Bi<sub>2</sub>Sr<sub>2</sub>O<sub>2</sub>S<sub>3</sub> (C2/m) was studied in hybrid DFT (HSE06), where its calculated E<sub>gap</sub> equals 2.10 eV.

ReRb<sub>3</sub>H<sub>6</sub> (Fm-3m) was studied in BLYP, where its DOS near E<sub>F</sub> (about ±0.2 eV) equals 0.687 states/eV per atom, its spin polarisation of the electronic states near the Fermi level equals -100 % and its largest single-site spin moment (m<sub>max</sub>) equals 1.812 μ_B.

RhPbO<sub>3</sub> (P6<sub>3</sub>/mmc) was studied in DFT (PBEsol) (remark: doubtful: two programs disagree under PBEsol), where its heat of formation equals -0.85 eV per atom.

Within MS2, SbS (P-3m1) (cell parameters taken from BiS) is found to have a DOS near E<sub>F</sub> (about ±0.4 eV) of 0.124 states/eV per atom.

Within hybrid DFT (HSE06), AgZrHf (I4mm) (remark: doubtful: it includes the strain energy of another functional's geometry) is found to have a heat of formation of -0.10 eV per atom.

Within MN12-SX, C8H14O4 (P1) (at 1 GPa) is found to have a calculated E<sub>gap</sub> of 6.87 eV.

Within DFT (PBEsol), SnCo<sub>2</sub>La<sub>2</sub> (R-3m) is found to have a cell volume per atom of 27.6 Å^3/atom.

Within rVV10, C<sub>32</sub>H<sub>22</sub>Br<sub>2</sub>O<sub>2</sub> (P-1) (external pressure of 2 GPa) is found to have a calculated smallest valence-to-conduction band gap at the same k-point of 2.301 eV.

Within DFT (PBEsol), La2O3 (Pnma) (+1% biaxial strain in the (100) plane, other dimensions held) is found to have an electron effective mass of 0.82 m_0.

beryllium oxide (P4<sub>2</sub>/mnm) (-1% (001) biaxial strain) was studied in PET-OMAD-S+D3(BJ) (machine-learned potential) (remark: without LO-TO splitting), where its highest Γ-point phonon frequency equals 977 cm-1. In the lab, unstrained BeO (bromellite, P63mc) shows a highest zone-centre phonon of 1097 cm⁻¹ (Raman).

Zn<sub>5</sub>RuSc (P4/mmm) (cell parameters taken from ScRuAl<sub>5</sub>) was studied in DFT (r2SCAN), where its average nearest-neighbor distance equals 2.621 angstrom and its mean radius of the first coordination shell around the zinc site equals 2.854 angstrom.

AgSc4AlSe8 (P-42m) (+2.4% uniaxial strain along [100], other dimensions held) was studied in OFR2, where its electron effective mass equals 2.25 m_0.

GaRh<sub>2</sub>Mn (Fm-3m) was studied in hybrid DFT (HSE06), where its DOS near E<sub>F</sub> (about ±0.2 eV) equals 0.252 states/eV per atom, its spin polarisation of the electronic states near the Fermi level equals 6.41 % and its largest single-site spin moment (m<sub>max</sub>) equals 4.157 μ_B.

1T-platinum disulfide was studied in PET-OMat-S+D3(BJ) (machine-learned potential) (remark: doubtful: it relaxed to a cell whose proportions differ from the given one's by over 8%), where its cell volume per atom equals 17.2 Å^3/atom. In experiments on it, the volume is 18.26 Å³/atom (diffraction).

SnSb3 (R-3m) was studied in DFT (PBEsol), where its cell volume per atom equals 28.8 Å^3/atom.

Within DFT (r2SCAN), B20 iron monosilicide is found to have an onset energy of strong light absorption (abs. coeff. 10/μm) of 0.844 eV, an optical reflectivity at a wavelength of 589 nm of 48.16 %, an optical constant n at 589 nm of 4.251, an optical constant n at 193 nm of 2.948 and an optical constant k at λ = 193 nm of 2.315.

PtMnSeS<sub>3</sub> (Cm) was studied in rev-vdW-DF2, where its density equals 6.383 g/cc, its average nearest-neighbor distance equals 2.366 angstrom, its unit-cell parameter a equals 11.98 angstrom, its b equals 3.512 angstrom, its lattice parameter c equals 6.078 angstrom and its cell angle beta (conventional cell) equals 120.1 degrees.

Within DFT (r2SCAN), Sc4BiSe3 (Pmmm) is found to have a density of 5.874 g/cc and an average nearest-neighbor distance of 2.751 angstrom.

RbScGaF7 (Amm2) was studied in evGW0@r2SCAN, where its onset energy of strong light absorption (abs. coeff. 10/μm) equals 10.67 eV, its optical reflectivity at a wavelength of 589 nm equals 3.083 %, its optical constant n at 589 nm equals 1.426, its optical constant k at λ = 589 nm equals 0.000, its optical constant n at 193 nm equals 1.484 and its optical constant k at λ = 193 nm equals 0.000.

Rh<sub>3</sub>Mn<sub>2</sub>Sb (P-3m1) (+3% (0001) biaxial strain) was studied in DFT (r2SCAN), where its DOS near E<sub>F</sub> (about ±0.2 eV) equals 0.300 states/eV per atom, its spin polarisation of the electronic states near the Fermi level equals 74.74 %, its largest single-site spin moment (m<sub>max</sub>) equals 4.068 μ_B, its strain energy per atom equals 27.32 meV per atom and its direction-averaged in-plane stress σ<sub>ip</sub> (positive for tension) equals 9.314 GPa.

Within PET-MAD-S 1.6 (machine-learned potential), Pt2In (Fm-3m) (at 15 GPa) is found to have a cell volume per atom of 17.8 Å^3/atom.

Within optB86b-vdW, CuMnAl<sub>4</sub> (P4/mmm) is found to have a calculated E<sub>gap</sub> of 0.00 eV.

Within DFT (PBEsol), GeGaF5 (C2/c) (on the lattice of SnGaF5) is found to have an average nearest-neighbor distance of 1.918 angstrom and an average Ge-site bond length (4 nearest neighbors) of 2.088 angstrom.

Mn6Si (R-3m) was studied in DFT (r2SCAN) (remark: doubtful), where its cell volume per atom equals 13.8 Å^3/atom.

PdNiRu<sub>2</sub>Si<sub>2</sub> (P4/mmm) was studied in DFT (r2SCAN), where its cell volume per atom equals 12.7 Å^3/atom.

Within hybrid DFT (HSE06), Ga<sub>2</sub>InBP<sub>4</sub> (Imm2) is found to have a density of 4.204 g/cc, an average nearest-neighbor distance of 2.202 angstrom, a unit-cell parameter a of 7.514 angstrom, a b of 7.531 angstrom and a lattice parameter c of 10.86 angstrom.

Within DFT (PBEsol), β-silver gallium oxide is found to have a median of the energy distribution of optical transitions of 3.953 eV.

AlScY<sub>2</sub>N<sub>4</sub> (C2/m) was studied in DFT (PBEsol) (remark: without LO-TO splitting), where its highest Γ-point phonon frequency equals 613 cm-1.

Within DFT (r2SCAN), Al<sub>3</sub>Ga<sub>4</sub>P<sub>3</sub>Sb<sub>4</sub> (R3m) (-1.6% (0001) biaxial strain) is found to have a strain energy per atom of 6.046 meV per atom and a direction-averaged in-plane stress σ<sub>ip</sub> (positive for tension) of -2.411 GPa.

Within SevenNet-0 (machine-learned potential), Co<sub>4</sub>Ir<sub>2</sub>MoTi (Amm2) is found to have a cell volume per atom of 12.7 Å^3/atom.

Al<sub>6</sub>Si<sub>5</sub> (R-3c) was studied in r2SCAN+D3(BJ), where its m<sub>h</sub>* (harmonic average over directions) equals 0.363 m_0.

C14H4S12 (P-1) was studied in rVV10, where its cell volume per atom equals 15.2 Å^3/atom. In the lab, it shows a volume of 15.67 Å³/atom (292 K, diffraction).